We ran PBE on WO$_{3}$ (tungstia) (space group Pm$\bar{3}$m, no. 221) (ε_[111] = +1.2%, uniaxial) and found that its atomic volume is 14.1 Å3/atom. When unstrained WO3 (P21/c) is measured, the volume is 13.24 Å³/atom (diffraction).